## MgMn6Sn6 [P6/mmm]
r²SCAN results
net moment: 0.00 μB/atom

## Mg2CdO3 [#164]
r2SCAN+rVV10 results
theoretical least direct gap: 2.89 eV

## MnOs [#51]
r²SCAN results
largest atomic moment: 3.20 μB
magnetisation: 0.00 T
size of the spin polarisation at Fermi level: 0.00 %
lead of parallel spins over the best other order: -15 meV per magnetic atom

## Tl3BSe2S [P21/m]
r2SCAN+rVV10 results
density: 7.30 g/cm³
energy above competing phases: 20 meV/atom
cohesive energy: 3.54 eV/atom

## Ni4GeSi3 [P21/m]
r²SCAN results
root-mean-square Fermi velocity: 7.06 10⁵ m/s
plasma frequency along a: 5.59 eV
plasma frequency along b: 5.38 eV
plasma frequency along c: 4.65 eV

## Ti4CoAg [#123]
r²SCAN results
remark: the magnetic order is undecided
net moment: 0.09 μB/atom

## Hf2Au [#139]
r²SCAN results
spin polarisation of the current, negative for the minority spin: 0.00 %
lowest plasma frequency of any direction: 3.21 eV
highest plasma frequency of any direction: 4.06 eV
resistivity times mean free path: 22.2 10⁻¹⁶ Ω m²
resistivity times mean free path, along the best axis: 19.3 10⁻¹⁶ Ω m²
resistivity times mean free path, along the worst axis: 31.6 10⁻¹⁶ Ω m²

## GaAl3O6(001) surface [#2]
r2SCAN+rVV10 results
ionization energy: 7.21 eV

## YbAgGe [P-62m]
r²SCAN results
remark: the magnetic order is undecided
net moment: 0.14 μB/atom

## Ni3Rh5 [Cmmm]
r²SCAN results
net moment: 0.73 μB/atom

## Sc8As4S3 [C2/m]
isotropic Eliashberg theory in r2SCAN results
superconducting temperature by isotropic Eliashberg theory in r2SCAN: 0.0 K

## calcite-type scandium borate
r²SCAN results
electronic permittivity: 3.63
lowest optical vibration at Γ: 188 cm⁻¹
highest vibration at Γ, with the longitudinal shift: 1383 cm⁻¹
lowest polar vibration: 188 cm⁻¹
static birefringence: 0.107

## Sn5S4Cl2 [#28]
HSE06 results
theoretical band gap: 1.32 eV

## NaLaScSbO6 [#7]
r²SCAN results
energy of formation: -2.83 eV/atom

## BeHgSi2P4 [I-4]
r2SCANh results
static permittivity: 11.7

## Cs2NaFeF6 [#225]
r2SCAN+U results
largest atomic moment: 4.10 μB
magnetisation: 0.00 T
lead of parallel spins over the best other order: -1 meV per magnetic atom

## ZnAl5 [#164]
vdW-DF3-opt2 results
energy of formation: 0.00 eV/atom

## MgTi4O9 [#12]
r²SCAN results
shear modulus: 59 GPa
Young's modulus: 160 GPa

## chalcopyrite copper aluminum disulfide [#122]
HSEsol results
volume: 18.1 Å³/atom
measured: volume 18.38 Å³/atom (diffraction)

## Ag2GaBSe4(121) surface [#82]
r²SCAN results
surface energy: 0.41 J/m2

## BIBO (bismuth triborate)
AMSET without the carriers' screening of phonons (r2SCAN's bands fitted to HSE06's, with spin-orbit coupling) results
Seebeck coefficient with 10¹⁹ electrons per cm³ at 600 K by AMSET: -424 μV/K
rate at which polar phonons scatter electrons in the pure crystal at 600 K: 646.3 per ps
share of polar phonons in the pure crystal's scattering of electrons at 600 K: 70 %

## Y6Se2S [P21/c]
r²SCAN results
energy of formation: -1.33 eV/atom

## SmCo3B2 [P6/mmm]
r²SCAN results
remark: 4f moments left out
largest atomic moment: 0.68 μB
magnetisation: 0.00 T
size of the spin polarisation at Fermi level: 0.00 %
lead of parallel spins over the best other order: -21 meV per magnetic atom
measured: saturation moment per atom 0.0297 μB

## Hf2BN [#63]
rev-vdW-DF2 results
density: 12.91 g/cm³
energy above competing phases: 48 meV/atom
states at Fermi level: 0.26 per eV per atom